Calculated properties

GaAl₂B₂P₅ [Cm], uniaxial strain ε = +1.5% along [010] by DSH → calculated bandgap energy 1.39 eV
YNbO4 [P2/c], at 7.5 GPa by AM05 → calculated bandgap energy 3.44 eV [experiment: YNbO4 (C2/c): optical gap = 4.4 eV (at an unstated temperature, from Tauc plots of transmittance, on a single crystal)]
Sn₄MgSe₅ [R3̄m] by GGA-PBEsol (remark: without LO-TO splitting) → highest optical phonon frequency at Γ 227 cm⁻¹
MgCd2Hg2Se5 [I-4m2], -3.6% uniaxial strain along [110] by r²SCAN (remark: without LO-TO splitting) → highest optical phonon frequency at Γ 300 cm⁻¹